Calculated properties

B2 RhIn, biaxial ε_∥ = -0.8%, (110) plane
functional: PET-OMat-S (machine-learned potential)
remark: without LO-TO splitting
highest optical phonon frequency at Γ: 175 cm-1

monoclinic LuYO3 [P2/m, #10]
functional: SevenNet-l3i5 (machine-learned potential)
formation energy per atom: -3.54 eV/atom

monoclinic MnFe2Ni3 [P2/m, #10]
functional: DFT-LDA
electronic density of states near the Fermi level (within about 0.2 eV): 1.073 states/eV per atom
near-E_F spin polarization: 24.37 %
largest local spin magnetic moment μ_spin: 2.427 μ_B

monoclinic ordered In0.625Al0.375N [Cm, #8]
functional: vdW-DF-cx
calculated smallest direct gap: 0.649 eV

orthorhombic SiCN2 [Pmn21, #31]
functional: r2SCAN meta-GGA
one-third of the trace of the high-frequency dielectric tensor: 5.136
directionally averaged long-wavelength refractive index: 2.266

tetragonal BaCaLaNbO6 [I-4, #82]
functional: r2SCAN meta-GGA
theoretical density: 5.529 g/cm³
average nearest-neighbor distance ⟨d_NN⟩: 2.159 Å
lattice parameter a: 5.906 Å
lattice constant c: 8.701 Å
average distance from Ba to its 8 nearest neighbors: 2.892 Å
average distance from Ca to its 8 nearest neighbors: 2.699 Å

chalcopyrite-type CuPN2, uniaxial ε_[110] = +2.25%, ε_⊥ = 0
functional: r2SCAN meta-GGA
average nearest-neighbor distance ⟨d_NN⟩: 1.762 Å
d_min(P–first shell): 1.649 Å
longest center-to-vertex distance in the P coordination polyhedron: 1.652 Å

ScCuRhSi2 [F222]
functional: PET-OMat-S (machine-learned potential)
ω_max(Γ) of the simulation cell: 480.9 cm-1
mixing energy relative to ScRh2Si2 and ScCu2Si2 in the I4/mmm structure: 35.36 meV per atom

monoclinic MgTa2O6 [C2/m, #12]
functional: HLE16
one-third of the trace of the high-frequency dielectric tensor: 3.812
directionally averaged long-wavelength refractive index: 1.952
experimental value: MgTa2O6 (P42/mnm): refractive index 2.18 (along c, direct focusing in a polarizing microscope)

Au2ZnSiS2Te2 [C2]
functional: DFT (PBEsol)
incompressibility: 44 GPa

BaMgCu [P4/nmm]
functional: DFT (PBEsol)
volume per atom: 28.3 Å³/atom

orthorhombic CdSn2O5 [Cmcm, #63], with the lattice vectors of ZnSn2O5
functional: r2SCAN meta-GGA
calculated smallest direct gap: 1.683 eV

rhombohedral ordered ZnSe0.6Te0.4 [R3m, #160]
functional: PET-OMAD-S (machine-learned potential)
formation energy per atom: -0.54 eV/atom

hexagonal SrIr3Ga2 [P6/mmm, #191]
functional: PET-OMAD-S (machine-learned potential)
remark: without LO-TO splitting
highest optical phonon frequency at Γ: 278 cm-1

orthorhombic Ta2NbWMo2 [Cmmm, #65]
functional: HSE12s
electronic density of states near the Fermi level (within about 0.2 eV): 0.628 states/eV per atom

trigonal Cd2ZrN2 [P-3m1, #164]
functional: HISS
calculated bandgap: 0.00 eV

orthorhombic V4C3 [Cmmm, #65]
functional: DFT (PBEsol)
formation energy per atom: -0.58 eV/atom

tetragonal TiAl3 [P4/mmm, #123]
functional: r2SCAN meta-GGA
volume per atom: 16.1 Å³/atom

rhombohedral BaCu2Ni [R3m, #160]
functional: PET-OMat-S (machine-learned potential)
incompressibility: 54 GPa

Rh3NiAl4 [P4/mmm]
functional: optB88-vdW
volume per atom: 13.4 Å³/atom

Pd3MgIn2 [P-3m1]
functional: DFT-LDA
formation energy per atom: -0.66 eV/atom

monoclinic ScSeF [C2/m, #12]
functional: PBEsol0
calculated bandgap: 3.26 eV

tetragonal ordered Ca0.8Ba0.2Te [I4/mmm, #139]
functional: optB88-vdW
average electron effective mass: 0.30 m_0

tetragonal CdSnAs2 [P-4m2, #115], biaxial ε_∥ = +1.2%, (001) plane
functional: mBEEF
volume per atom: 28.8 Å³/atom

orthorhombic GaAl2BP4 [Pmm2, #25], at 3 GPa
functional: MS0
volume per atom: 17.6 Å³/atom

rhombohedral LiYTe2 [R3m, #160]
functional: r2SCAN+D3(BJ)
calculated smallest direct gap: 2.338 eV

NbSn [P213]
functional: r2SCAN meta-GGA
lattice parameter a: 5.446 Å
theoretical density: 8.702 g/cm³
average nearest-neighbor distance ⟨d_NN⟩: 2.764 Å

orthorhombic Be2PN3 [Cmc21, #36], at 2.5 GPa
functional: DFT (PBEsol)
calculated bandgap: 4.74 eV

hexagonal NaIF2 [P63/mmc, #194]
functional: DFT-LDA
remark: without LO-TO splitting
highest optical phonon frequency at Γ: 490 cm-1

orthorhombic TaNb2N [Cmmm, #65], with the lattice vectors of TaCr2N
functional: r2SCAN meta-GGA
average nearest-neighbor distance ⟨d_NN⟩: 2.033 Å
mean Nb-site bond distance (CN = 2): 1.995 Å

LuAl2N3 [Imm2]
functional: revTPSS
remark: doubtful: it includes the strain energy of another functional's geometry
formation energy per atom: -1.42 eV/atom

trigonal CsCaLaCl6 [P312, #149], with the lattice vectors of CsCaLaBr6
functional: r2SCAN+SOC
calculated smallest direct gap: 4.999 eV